Relaxed structures from a DFT study of Ag on Al's site in MgAl2O4 (Fd-3m)

They can include metastable forms and reference structures, such as a clean host or a free molecule. Learned potentials proposed many of the starting structures, and made any amorphous part.

A periodic cell (1 Ag, 23 Al, 12 Mg and 48 O atoms, charge -1, net moment 1 μB), relaxed in HSE06 with forces of up to 0.14 eV/Å left:
84
Lattice="-8.0847 -4.0424 4.0424 -4.0424 4.0424 8.0847 -4.0424 8.0847 -4.0424" pbc="T T T"
Al -4.001 6.139 -1.978
Al -6.076 8.084 -1.999
O -5.943 6.18 -1.917
O -9.916 3.99 -0.141
O -4.186 6.201 -0.057
O -6 7.963 -0.083
Al -2.032 2.024 0.001
Al -8.041 4.036 -0.042
Al -6.069 6.058 0.006
O -3.941 1.904 0.116
O -6.137 4.152 0.096
O -7.951 5.914 0.069
Mg -7.094 1.015 1.015
Mg -11.175 4.948 0.964
Mg -7.094 9.091 1.035
O -7.943 4.083 1.832
O -3.944 0.103 1.92
O -2.149 1.911 1.918
O -6.194 5.935 1.929
O -8.278 7.858 1.936
O -10.15 1.979 1.988
Al -4.048 2.015 2.027
Al -6.061 4.03 2.011
Al -8.137 5.976 1.99
Al -10.149 8.008 1.989
Al -10.074 0.064 2.065
O -5.946 2.119 2.137
O -4.151 3.927 2.135
O -10.072 6.093 2.067
O -8.174 -0.114 2.164
O -12.279 3.99 2.222
Mg -5.056 -1.027 3.054
Mg -9.047 3.125 3.091
Mg -5.076 7.066 3.052
O -8.32 5.763 3.818
O -8.215 -1.939 3.923
O -4.154 2.126 3.939
O -5.944 3.912 3.938
O -10.195 7.86 3.863
O -9.972 -0.114 3.966
Al -8.09 -0.006 4.048
Al -4.042 4.036 4.043
Al -10.148 5.975 4.001
Ag -8.09 8.079 4.048
O -6.208 0.102 4.132
Al -6.063 2.006 4.054
Al -12.181 4.036 4.097
O -7.965 1.926 4.174
O -10.306 4.083 4.196
O -12.068 5.915 4.187
O -5.984 8.297 4.234
O -7.859 10.394 4.279
Mg -11.124 1.015 5.043
Mg -11.103 9.091 5.045
Mg -7.082 5.022 5.056
O -8.006 0.102 5.932
O -3.937 4.161 5.944
O -10.208 5.935 5.944
O -6.162 1.879 5.975
O -12.043 4.153 6.001
Al -8.084 2.006 6.077
Al -10.127 4.031 6.077
Al -12.132 6.057 6.07
O -12.221 7.962 6.138
Al -14.138 8.084 6.062
O -10.002 2.12 6.193
O -8.2 3.911 6.195
O -14.056 6.18 6.195
O -5.976 6.194 6.164
O -7.902 8.3 6.161
Mg -9.085 -1.027 7.082
Mg -5.056 3.05 7.083
Mg -9.085 7.067 7.062
O -8.199 2.126 7.985
O -10.003 3.927 7.988
O -12.196 6.2 7.953
Al -10.111 2.015 8.091
Al -8.095 4.036 8.096
Al -14.117 6.14 8.138
O -10.219 0.103 8.194
O -12.023 1.905 8.197
O -6.194 4.161 8.202
O -10.22 1.911 9.989
Al -12.138 2.025 10.106

A periodic cell (1 Ag, 23 Al, 12 Mg and 48 O atoms, charge -2), relaxed in HSE06:
84
Lattice="-8.0847 -4.0424 4.0424 -4.0424 4.0424 8.0847 -4.0424 8.0847 -4.0424" pbc="T T T"
Al -3.988 6.112 -1.965
Al -6.074 8.075 -1.996
O -5.941 6.169 -1.917
O -3.802 4.287 -1.758
O -9.914 3.976 -0.146
Al -8.036 4.036 -0.051
O -6.012 7.963 -0.089
Al -2.022 2.02 0.005
O -7.945 5.891 0.039
Al -6.069 6.059 0.005
O -4.197 6.228 -0.026
O -3.936 1.897 0.12
O -6.128 4.156 0.099
Mg -7.124 1.008 1.014
Mg -11.177 4.914 0.961
Mg -7.109 9.082 1.042
O -7.937 4.093 1.822
O -8.33 7.833 1.791
O -3.946 0.102 1.922
O -2.146 1.907 1.923
O -6.199 5.945 1.928
O -10.132 2.012 2.006
Al -4.048 2.016 2.027
Al -6.065 4.04 2.007
Al -8.152 6.003 1.971
O -10.091 6.068 2.047
Al -10.149 8.006 1.99
Al -10.066 0.073 2.072
O -5.95 2.124 2.129
O -4.148 3.931 2.129
O -8.149 -0.13 2.197
O -12.285 3.976 2.224
Mg -5.056 -1.017 3.079
Mg -9.043 3.167 3.095
Mg -5.08 7.076 3.065
O -8.341 5.75 3.798
O -10.349 7.833 3.809
O -8.209 -1.965 3.928
O -4.157 2.134 3.934
O -5.944 3.925 3.934
O -9.939 -0.13 3.99
Al -6.072 2.014 4.049
Al -4.041 4.037 4.04
Al -10.169 6.003 3.985
Al -8.086 -0.006 4.051
O -6.233 0.121 4.112
Al -12.19 4.037 4.102
Ag -8.075 8.037 4.072
O -7.97 1.954 4.168
O -10.317 4.093 4.201
O -12.1 5.891 4.193
O -7.849 10.373 4.29
Mg -11.125 1.007 5.011
Mg -7.091 5.045 5.047
Mg -11.098 9.082 5.03
O -8.026 0.121 5.905
O -3.932 4.15 5.945
O -10.21 5.946 5.939
O -6.171 1.895 5.966
O -12.04 4.156 6.01
Al -8.089 2.013 6.066
Al -10.132 4.04 6.073
Al -12.133 6.058 6.069
O -12.227 7.962 6.127
Al -14.133 8.075 6.065
O -10.01 2.124 6.187
O -8.205 3.925 6.193
O -14.055 6.169 6.198
O -5.967 6.184 6.172
Mg -9.06 -1.017 7.081
Mg -5.044 3.025 7.094
Mg -9.073 7.076 7.058
O -12.164 6.227 7.942
O -8.205 2.134 7.98
O -10.008 3.93 7.989
Al -10.111 2.016 8.09
Al -8.098 4.037 8.096
O -10.216 0.102 8.192
O -12.017 1.897 8.202
O -6.193 4.15 8.205
Al -14.104 6.111 8.151
O -13.902 4.285 8.335
O -10.214 1.906 9.992
Al -12.133 2.019 10.116

A periodic cell (1 Ag, 23 Al, 12 Mg and 48 O atoms, charge -4), relaxed in HSE06:
84
Lattice="-8.0847 -4.0424 4.0424 -4.0424 4.0424 8.0847 -4.0424 8.0847 -4.0424" pbc="T T T"
O -5.949 6.186 -1.936
Al -3.946 6.161 -1.94
O -3.697 4.438 -1.492
O -9.918 4.002 -0.179
Al -7.999 4.072 -0.134
O -6.076 7.995 -0.114
Al -1.985 1.995 0.036
O -6.09 4.166 -0.011
O -7.958 5.918 0.003
Al -6.083 6.06 -0.024
O -4.269 6.298 0.007
O -3.935 1.897 0.103
Mg -7.299 0.984 0.955
Mg -11.13 4.896 1.01
Mg -7.137 9.098 1.058
O -7.895 4.038 1.684
O -8.305 7.837 1.843
O -3.976 0.101 1.899
O -2.168 1.896 1.929
Al -6.068 4.012 1.928
O -6.202 5.903 1.861
Al -2.059 -0.014 2.038
Al -4.082 2.011 1.997
O -10.111 2.164 2.038
Al -8.132 5.978 1.985
O -10.107 6.122 2.036
Al -10.102 8.034 2.038
Al -10.041 0.042 2.092
O -5.977 2.096 2.095
O -4.16 3.919 2.09
O -12.317 3.998 2.217
O -8.078 -0.178 2.295
Mg -5.09 -0.998 3.061
Mg -8.991 3.332 3.15
Mg -5.262 7.079 3.17
O -8.515 5.259 3.637
O -10.25 7.834 3.848
O -4.174 2.14 3.915
O -5.957 3.928 3.908
O -8.149 -1.996 4.008
Al -6.09 2.039 4.041
Al -4.078 4.053 4.019
Al -10.165 5.97 3.99
O -9.872 -0.163 4.056
Al -8.047 -0.021 4.106
Al -12.268 4.057 4.138
O -6.2 0.146 4.154
O -7.971 1.963 4.178
O -10.457 4.029 4.247
O -12.128 5.916 4.174
Ag -7.831 7.675 4.227
O -7.831 10.267 4.295
Mg -11.174 1.002 4.89
Mg -7.126 5.224 4.99
Mg -11.077 9.099 4.991
O -3.92 4.124 5.947
O -10.256 5.914 5.918
O -7.992 0.145 5.955
O -6.16 1.919 5.986
O -12.148 4.166 6.047
Al -12.156 6.066 6.049
O -12.253 8.003 6.049
Al -8.097 2.045 6.057
Al -10.208 4.017 6.073
O -10.042 2.102 6.174
O -8.229 3.937 6.184
O -14.067 6.188 6.188
O -5.861 6.103 6.29
Mg -8.993 7.071 6.91
Mg -9.089 -1.004 7.054
Mg -5.016 3.013 7.125
O -12.105 6.325 7.852
O -8.228 2.143 7.969
O -10.053 3.925 7.981
Al -10.148 2.017 8.067
Al -8.124 4.054 8.066
O -10.245 0.102 8.164
O -12.039 1.896 8.21
O -6.198 4.123 8.222
Al -14.064 6.169 8.194
O -13.523 4.478 8.476
O -10.213 1.897 9.979
Al -10.1 -0.011 10.079
Al -12.109 1.994 10.165

A periodic cell (1 Ag, 23 Al, 12 Mg and 48 O atoms, charge -3, net moment 1 μB), relaxed in HSE06 with forces of up to 0.11 eV/Å left:
84
Lattice="-8.0847 -4.0424 4.0424 -4.0424 4.0424 8.0847 -4.0424 8.0847 -4.0424" pbc="T T T"
Al -3.968 6.14 -1.965
O -5.951 6.182 -1.931
O -3.746 4.375 -1.648
O -9.925 3.986 -0.166
Al -8.018 4.036 -0.108
O -6.055 7.977 -0.107
Al -1.999 2.022 0.015
O -6.105 4.153 0.027
O -7.959 5.899 0.016
Al -6.08 6.052 -0.022
O -4.242 6.255 -0.019
O -3.931 1.906 0.115
Mg -7.171 1.026 0.994
Mg -11.163 4.913 0.975
Mg -7.13 9.083 1.058
O -7.903 4.045 1.718
O -3.959 0.11 1.909
O -2.151 1.91 1.923
O -6.208 5.916 1.885
O -8.297 7.827 1.873
Al -2.047 -0.009 2.036
Al -4.055 2.024 2.015
O -10.104 2.104 2.033
Al -6.059 4.025 1.96
Al -8.157 5.971 1.951
O -10.112 6.104 2.026
Al -10.11 8.026 2.028
Al -10.031 0.118 2.107
O -5.949 2.116 2.118
O -4.147 3.935 2.112
O -8.111 -0.121 2.238
O -12.304 3.986 2.214
Mg -5.071 -1.004 3.063
Mg -8.996 3.311 3.141
Mg -5.171 7.063 3.109
O -8.464 5.388 3.673
O -10.27 7.827 3.84
O -4.158 2.141 3.929
O -5.946 3.934 3.922
O -8.171 -1.954 3.966
O -9.898 -0.123 4.027
Al -4.059 4.052 4.034
Al -10.187 5.971 3.982
Al -8.055 0.005 4.082
O -6.2 0.141 4.14
Al -6.073 2.037 4.054
Al -12.246 4.037 4.121
O -7.962 1.972 4.175
O -10.42 4.046 4.234
O -12.123 5.899 4.179
Ag -7.922 7.68 4.227
O -7.855 10.28 4.285
Mg -11.145 1.025 4.964
Mg -7.109 5.139 5.033
Mg -11.081 9.083 5.01
O -7.998 0.141 5.937
O -3.928 4.147 5.948
O -10.255 5.916 5.931
O -6.157 1.909 5.981
O -12.112 4.153 6.033
Al -8.085 2.036 6.065
Al -10.179 4.025 6.078
Al -12.16 6.052 6.059
O -12.245 7.976 6.085
O -10.021 2.115 6.188
O -8.217 3.933 6.192
O -14.07 6.181 6.187
O -5.9 6.174 6.237
Mg -9.027 7.063 6.964
Mg -9.074 -1.003 7.067
Mg -5.025 3.02 7.113
O -12.159 6.252 7.898
O -8.209 2.141 7.979
O -10.026 3.934 7.991
Al -10.123 2.023 8.082
Al -8.104 4.052 8.08
O -10.229 0.11 8.18
O -12.023 1.906 8.207
O -6.189 4.147 8.209
Al -14.104 6.138 8.17
O -13.796 4.37 8.389
O -10.216 1.91 9.986
Al -10.102 -0.01 10.092
Al -12.124 2.023 10.139

The host's own cell (MgAl2O4), relaxed in DD-RSH-CAM with the lattice held:
{"group": "Fd-3m", "origin": 2, "cell": {"a": 8.085}, "sites": [["Al", "16d", 0, 0, 0.5], ["Mg", "8a", 0.125, 0.125, 0.125], ["O", "32e", 0.0141, 0.0141, 0.7359]]}

A periodic cell (1 Ag, 23 Al, 12 Mg and 48 O atoms, charge +2), relaxed in DD-RSH-CAM with forces of up to 0.17 eV/Å left:
84
Lattice="-8.0847 -4.0424 4.0424 -4.0424 4.0424 8.0847 -4.0424 8.0847 -4.0424" pbc="T T T"
Al -4.033 6.124 -1.947
O -5.925 6.168 -1.903
O -9.995 3.93 -0.098
O -4.155 6.168 -0.092
O -5.951 7.958 -0.108
Al -2.028 2.014 0.015
Al -8.076 4.036 -0.008
Al -6.069 6.058 0.006
O -3.929 1.902 0.119
O -6.186 4.157 0.121
O -7.982 5.947 0.103
Mg -7.054 0.998 1.022
Mg -11.133 5.065 1.006
Mg -7.035 9.136 0.974
O -3.927 0.103 1.909
O -10.23 1.893 1.908
O -2.143 1.9 1.913
O -7.985 4.142 1.912
O -6.212 5.948 1.916
Al -2.033 0.004 2.022
Al -4.047 2.015 2.027
Al -6.062 4.026 2.033
Al -8.104 5.991 1.959
O -8.197 -0.109 2.137
Al -10.045 0.004 2.093
O -5.952 2.131 2.141
O -12.237 3.93 2.143
O -4.168 3.927 2.146
O -9.992 6.18 2.146
O -8.213 7.952 2.109
Mg -5.063 -1.011 3.013
Mg -9.089 3.008 3.049
Mg -5.016 7.021 2.994
O -8.21 -1.901 3.928
O -10.001 -0.109 3.941
O -4.166 2.128 3.935
O -5.958 3.92 3.938
O -8.218 6.139 3.919
O -10.031 7.952 3.925
Al -8.09 -0.006 4.048
Al -6.067 2.016 4.04
Al -4.046 4.036 4.047
Al -10.179 5.991 4.034
Ag -8.093 8.08 4.05
Al -12.146 4.036 4.063
O -6.179 0.097 4.156
O -7.969 1.889 4.169
O -10.227 4.143 4.153
O -12.035 5.947 4.157
O -6.151 8.205 4.172
O -7.961 10.02 4.177
Mg -11.116 0.998 5.084
Mg -7.037 5.014 5.101
Mg -11.164 9.136 5.103
O -10.222 5.947 5.926
Al -6.134 -0.016 6.004
O -7.982 0.097 5.959
O -6.178 1.872 5.96
O -12.018 4.157 5.952
O -3.937 4.152 5.959
O -7.965 8.204 5.989
Al -8.099 2.016 6.071
Al -10.106 4.026 6.076
Al -12.132 6.058 6.07
O -9.997 2.131 6.186
O -8.2 3.92 6.18
O -14.042 6.167 6.213
O -5.959 6.201 6.179
O -12.247 7.958 6.187
Mg -5.1 3.058 7.038
Mg -9.125 -1.011 7.075
Mg -9.144 7.021 7.123
O -8.203 2.128 7.973
O -9.992 3.927 7.97
O -12.229 6.168 7.983
Al -10.111 2.015 8.091
Al -8.092 4.036 8.093
Al -14.085 6.124 8.105
O -10.23 0.103 8.212
O -12.019 1.902 8.209
O -6.179 4.152 8.201
O -10.225 1.899 9.995
Al -10.117 0.004 10.106
Al -12.123 2.014 10.111

A periodic cell (1 Ag, 23 Al, 12 Mg and 48 O atoms, charge +1, net moment 1 μB), relaxed in DD-RSH-CAM:
84
Lattice="-8.0847 -4.0424 4.0424 -4.0424 4.0424 8.0847 -4.0424 8.0847 -4.0424" pbc="T T T"
Al -4.016 6.104 -1.962
O -5.925 6.158 -1.911
O -9.978 3.921 -0.101
O -4.153 6.172 -0.092
O -5.957 7.951 -0.111
Al -2.02 2.014 0.006
Al -8.065 4.038 -0.009
Al -6.062 6.056 0.005
O -3.926 1.901 0.116
O -6.167 4.162 0.122
O -7.97 5.941 0.103
Mg -7.057 1.001 1.022
Mg -11.129 5.036 0.999
Mg -7.045 9.115 0.993
O -3.927 0.102 1.908
O -10.209 1.92 1.934
O -2.139 1.896 1.91
O -7.967 4.147 1.909
O -6.199 5.954 1.921
Al -2.027 -0.007 2.02
Al -4.041 2.014 2.026
Al -6.055 4.034 2.033
Al -8.108 6.009 1.973
Al -10.026 0.012 2.062
O -5.942 2.132 2.143
O -12.242 3.923 2.144
O -4.155 3.926 2.145
O -10 6.151 2.119
O -8.236 7.944 2.086
O -8.162 -0.118 2.165
Mg -5.06 -1.012 3.027
Mg -5.004 7.037 3.016
Mg -9.08 3.035 3.054
O -8.205 -1.919 3.932
O -9.987 -0.115 3.932
O -4.156 2.126 3.937
O -5.946 3.922 3.939
O -8.237 6.121 3.912
O -10.206 7.909 3.877
Al -8.083 -0.007 4.048
Al -6.062 2.014 4.047
Al -4.034 4.032 4.05
Al -10.188 6.021 4.022
Ag -8.083 8.078 4.047
Al -12.144 4.031 4.062
O -6.179 0.101 4.163
O -7.962 1.904 4.164
O -10.231 4.149 4.154
O -12.056 5.918 4.158
O -5.96 8.246 4.218
O -7.93 10.034 4.184
Mg -11.106 0.997 5.069
Mg -7.046 5.029 5.083
Mg -11.163 9.118 5.079
O -8.005 0.103 5.931
O -10.223 5.953 5.928
Al -6.14 -0.026 6.034
O -6.183 1.881 5.963
O -3.925 4.143 5.961
O -12.006 4.152 5.954
O -7.931 8.21 6.009
Al -8.096 2.019 6.064
Al -10.104 4.036 6.068
Al -12.126 6.056 6.069
Al -14.147 8.076 6.07
O -9.995 2.135 6.182
O -8.199 3.927 6.177
O -14.028 6.16 6.209
O -5.941 6.189 6.175
O -12.245 7.961 6.183
Mg -9.11 -1.016 7.074
Mg -5.078 3.041 7.055
Mg -9.122 7.04 7.102
O -8.207 2.137 7.968
O -9.992 3.928 7.97
O -12.196 6.194 7.98
Al -10.105 2.014 8.09
Al -8.09 4.038 8.088
Al -14.064 6.091 8.116
O -10.217 0.099 8.21
O -12.002 1.891 8.212
O -6.178 4.148 8.199
O -10.214 1.893 9.999
Al -12.112 2.009 10.116

A periodic cell (1 Ag, 23 Al, 12 Mg and 48 O atoms, net moment 2 μB), relaxed in DD-RSH-CAM:
84
Lattice="-8.0847 -4.0424 4.0424 -4.0424 4.0424 8.0847 -4.0424 8.0847 -4.0424" pbc="T T T"
Al -4.015 6.104 -1.967
Al -6.072 8.078 -2.013
O -5.938 6.168 -1.906
O -9.966 3.943 -0.118
O -4.169 6.196 -0.074
O -5.971 7.958 -0.106
Al -2.027 2.017 0.007
Al -8.066 4.036 -0.018
Al -6.069 6.057 0.006
O -3.932 1.898 0.124
O -6.166 4.157 0.119
O -7.968 5.92 0.086
Mg -7.081 1.006 1.019
Mg -11.148 5.01 0.991
Mg -7.073 9.101 1
O -3.935 0.104 1.914
O -2.145 1.899 1.915
O -7.965 4.13 1.882
O -6.199 5.947 1.918
O -10.185 1.943 1.952
Al -4.048 2.016 2.028
Al -6.065 4.037 2.025
Al -8.122 6.01 1.979
O -8.268 7.899 1.965
Al -10.067 0.031 2.071
O -5.95 2.131 2.139
O -4.16 3.927 2.14
O -10.036 6.13 2.103
O -8.182 -0.118 2.164
O -12.256 3.942 2.173
Mg -5.061 -1.018 3.039
Mg -5.041 7.056 3.032
Mg -9.074 3.062 3.064
O -8.212 -1.927 3.926
O -4.162 2.132 3.931
O -5.951 3.92 3.935
O -8.268 5.992 3.87
O -10.173 7.899 3.871
O -9.974 -0.118 3.956
Al -8.09 -0.006 4.048
Al -6.068 2.014 4.047
Al -4.045 4.036 4.045
Al -10.16 6.01 4.016
Ag -8.089 8.079 4.05
O -6.205 0.106 4.14
Al -12.155 4.037 4.073
O -7.967 1.915 4.171
O -10.256 4.129 4.172
O -12.053 5.92 4.17
O -6.006 8.258 4.226
O -7.912 10.166 4.226
Mg -11.119 1.007 5.058
Mg -7.069 5.03 5.069
Mg -11.138 9.101 5.065
O -7.998 0.106 5.933
O -10.219 5.947 5.94
Al -6.113 -0.043 6.026
O -6.177 1.884 5.96
O -12.02 4.157 5.973
O -3.934 4.153 5.951
Al -8.091 2.014 6.071
Al -10.113 4.037 6.072
Al -12.132 6.057 6.069
Al -14.151 8.078 6.067
O -7.912 8.258 6.132
O -9.999 2.131 6.189
O -8.203 3.92 6.187
O -14.044 6.168 6.2
O -5.96 6.189 6.179
O -12.245 7.958 6.167
Mg -9.1 -1.018 7.077
Mg -5.069 3.044 7.07
Mg -9.106 7.056 7.097
O -8.207 2.132 7.976
O -9.998 3.926 7.978
O -12.212 6.195 7.969
Al -10.111 2.015 8.091
Al -8.093 4.036 8.093
Al -14.105 6.105 8.124
O -10.225 0.104 8.203
O -12.014 1.898 8.206
O -6.187 4.153 8.204
O -10.223 1.9 9.993
Al -12.131 2.016 10.111

A periodic cell (1 Ag, 23 Al, 12 Mg and 48 O atoms, charge -1, net moment 1 μB), relaxed in DD-RSH-CAM:
84
Lattice="-8.0847 -4.0424 4.0424 -4.0424 4.0424 8.0847 -4.0424 8.0847 -4.0424" pbc="T T T"
Al -4.002 6.139 -1.983
Al -6.075 8.083 -2.002
O -5.943 6.183 -1.913
O -9.916 3.984 -0.143
O -4.187 6.205 -0.065
O -5.995 7.959 -0.09
Al -2.033 2.021 0.001
Al -8.045 4.036 -0.039
Al -6.069 6.057 0.006
O -3.938 1.902 0.121
O -6.143 4.156 0.102
O -7.95 5.91 0.077
Mg -7.094 1.015 1.014
Mg -11.172 4.954 0.966
Mg -7.095 9.085 1.029
O -7.941 4.089 1.832
O -3.94 0.107 1.916
O -2.152 1.907 1.916
O -6.194 5.932 1.925
O -8.279 7.854 1.943
O -10.153 1.974 1.984
Al -4.047 2.015 2.027
Al -6.062 4.032 2.014
Al -8.135 5.976 1.995
Al -10.146 8.009 1.992
Al -10.076 0.063 2.063
O -5.943 2.123 2.139
O -4.155 3.923 2.138
O -10.069 6.098 2.07
O -8.179 -0.118 2.169
O -12.281 3.984 2.222
Mg -5.055 -1.027 3.054
Mg -9.05 3.119 3.088
Mg -5.07 7.072 3.053
O -8.321 5.769 3.817
O -8.22 -1.936 3.918
O -4.157 2.128 3.934
O -5.94 3.909 3.935
O -10.191 7.856 3.861
O -9.968 -0.118 3.96
Al -8.09 -0.006 4.049
Al -4.043 4.036 4.044
Al -10.143 5.975 4.003
Ag -8.09 8.079 4.048
O -6.211 0.106 4.137
Al -6.062 2.009 4.054
Al -12.177 4.036 4.094
O -7.96 1.924 4.179
O -10.306 4.089 4.197
O -12.06 5.911 4.188
O -5.988 8.302 4.236
O -7.859 10.388 4.28
Mg -11.124 1.015 5.043
Mg -11.109 9.085 5.044
Mg -7.085 5.016 5.053
O -8 0.106 5.928
O -3.934 4.164 5.94
O -10.212 5.931 5.945
O -6.166 1.879 5.971
O -12.036 4.157 5.996
Al -8.084 2.009 6.076
Al -10.124 4.032 6.076
Al -12.132 6.057 6.07
O -12.228 7.958 6.143
Al -14.141 8.083 6.063
O -10 2.123 6.196
O -8.203 3.909 6.199
O -14.052 6.183 6.194
O -5.971 6.194 6.168
O -7.901 8.303 6.154
Mg -9.085 -1.027 7.083
Mg -5.052 3.056 7.086
Mg -9.084 7.072 7.068
O -8.204 2.128 7.981
O -10 3.923 7.984
O -12.204 6.204 7.951
Al -10.111 2.015 8.091
Al -8.094 4.036 8.095
Al -14.122 6.14 8.136
O -10.222 0.107 8.198
O -12.018 1.903 8.2
O -6.197 4.164 8.205
O -10.222 1.907 9.986
Al -12.138 2.022 10.105

A periodic cell (1 Ag, 23 Al, 12 Mg and 48 O atoms, charge -2), relaxed in DD-RSH-CAM:
84
Lattice="-8.0847 -4.0424 4.0424 -4.0424 4.0424 8.0847 -4.0424 8.0847 -4.0424" pbc="T T T"
Al -3.986 6.112 -1.966
Al -6.073 8.074 -1.999
O -5.941 6.171 -1.914
O -3.795 4.295 -1.761
O -9.912 3.971 -0.149
O -6.007 7.957 -0.098
Al -2.023 2.016 0.005
Al -8.037 4.037 -0.048
O -7.943 5.886 0.046
Al -6.069 6.058 0.006
O -4.198 6.233 -0.032
O -3.934 1.895 0.125
O -6.131 4.161 0.107
Mg -7.124 1.008 1.014
Mg -11.176 4.917 0.962
Mg -7.113 9.073 1.03
O -7.935 4.1 1.822
O -8.337 7.825 1.786
O -3.944 0.104 1.92
O -2.149 1.903 1.921
O -6.198 5.945 1.927
O -10.133 2.011 2.005
Al -4.047 2.015 2.026
Al -6.066 4.042 2.008
Al -8.152 6.003 1.974
O -10.089 6.066 2.049
Al -10.149 8.002 1.989
Al -10.066 0.076 2.072
O -5.946 2.128 2.132
O -4.152 3.926 2.133
O -8.154 -0.134 2.202
O -12.288 3.971 2.226
Mg -5.057 -1.019 3.079
Mg -9.045 3.163 3.093
Mg -5.07 7.087 3.071
O -8.342 5.76 3.796
O -10.354 7.825 3.801
O -8.215 -1.966 3.922
O -4.162 2.137 3.927
O -5.94 3.921 3.929
O -9.936 -0.135 3.984
Al -8.088 -0.006 4.05
Al -6.072 2.014 4.049
Al -4.042 4.037 4.042
Al -10.164 6.002 3.986
O -6.24 0.123 4.116
Al -12.186 4.036 4.101
Ag -8.08 8.051 4.064
O -7.964 1.954 4.174
O -10.316 4.1 4.204
O -12.093 5.885 4.195
O -7.842 10.373 4.296
Mg -11.125 1.008 5.013
Mg -7.096 5.037 5.042
Mg -11.109 9.073 5.025
O -8.022 0.123 5.898
O -3.931 4.151 5.942
O -10.211 5.945 5.94
O -6.175 1.893 5.963
O -12.031 4.162 6.008
Al -8.089 2.015 6.066
Al -10.13 4.042 6.073
Al -12.133 6.058 6.07
O -12.236 7.957 6.131
Al -14.137 8.074 6.065
O -10.007 2.128 6.192
O -8.208 3.921 6.197
O -14.053 6.172 6.197
O -5.962 6.182 6.176
Mg -9.059 -1.019 7.081
Mg -5.039 3.029 7.1
Mg -9.067 7.087 7.069
O -12.17 6.232 7.941
O -8.211 2.137 7.976
O -10.005 3.926 7.987
Al -10.112 2.015 8.091
Al -8.096 4.037 8.096
O -10.218 0.104 8.194
O -12.013 1.895 8.204
O -6.196 4.151 8.207
Al -14.104 6.112 8.152
O -13.901 4.294 8.342
O -10.217 1.903 9.99
Al -12.133 2.015 10.115

A periodic cell (1 Ag, 23 Al, 12 Mg and 48 O atoms, charge -3, net moment 1 μB), relaxed in DD-RSH-CAM:
84
Lattice="-8.0847 -4.0424 4.0424 -4.0424 4.0424 8.0847 -4.0424 8.0847 -4.0424" pbc="T T T"
Al -3.965 6.142 -1.963
Al -6.086 8.075 -2.007
O -5.952 6.184 -1.927
O -3.736 4.384 -1.654
O -9.921 3.98 -0.167
Al -8.017 4.035 -0.099
O -6.043 7.969 -0.112
Al -1.999 2.021 0.015
O -6.107 4.157 0.036
O -7.957 5.894 0.019
Al -6.078 6.049 -0.021
O -4.242 6.26 -0.02
O -3.927 1.9 0.121
Mg -7.165 1.026 0.995
Mg -11.166 4.916 0.971
Mg -7.13 9.073 1.048
O -7.901 4.052 1.722
O -8.312 7.814 1.85
O -3.954 0.111 1.907
O -2.152 1.906 1.92
O -6.208 5.919 1.884
Al -8.158 5.967 1.944
Al -4.052 2.02 2.014
O -10.105 2.099 2.031
Al -6.061 4.032 1.963
O -10.115 6.097 2.023
Al -10.118 8.014 2.02
Al -10.03 0.114 2.108
O -5.942 2.125 2.118
O -4.152 3.928 2.117
O -8.117 -0.121 2.239
O -12.305 3.98 2.217
Mg -5.07 -1.005 3.062
Mg -8.997 3.312 3.141
Mg -5.158 7.073 3.118
O -8.475 5.406 3.662
O -10.292 7.814 3.826
O -4.16 2.143 3.924
O -5.94 3.926 3.92
O -8.177 -1.955 3.96
O -9.897 -0.122 4.021
Al -4.058 4.051 4.037
Al -10.193 5.967 3.981
Al -8.059 0.004 4.078
O -6.21 0.144 4.138
Al -6.07 2.036 4.052
Al -12.237 4.036 4.121
O -7.953 1.973 4.185
O -10.416 4.053 4.237
O -12.12 5.894 4.182
Ag -7.944 7.724 4.204
O -7.845 10.3 4.294
Mg -11.145 1.024 4.97
Mg -7.117 5.135 5.024
Mg -11.091 9.073 5.01
O -8 0.145 5.927
O -3.924 4.148 5.948
O -10.257 5.918 5.932
O -6.161 1.902 5.977
O -12.102 4.157 6.03
Al -8.087 2.036 6.068
Al -10.175 4.031 6.077
Al -12.159 6.049 6.06
O -12.251 7.968 6.096
O -10.021 2.124 6.195
O -8.218 3.925 6.198
O -14.066 6.184 6.186
O -5.889 6.166 6.248
Mg -9.017 7.073 6.977
Mg -9.075 -1.005 7.068
Mg -5.023 3.02 7.115
O -12.16 6.257 7.898
O -8.214 2.142 7.979
O -10.022 3.928 7.986
Al -10.124 2.02 8.085
Al -8.102 4.05 8.08
O -10.231 0.111 8.184
O -12.018 1.9 8.211
O -6.19 4.148 8.214
Al -14.102 6.141 8.173
O -13.8 4.38 8.399
O -10.218 1.906 9.986
Al -10.103 -0.01 10.094
Al -12.122 2.021 10.138
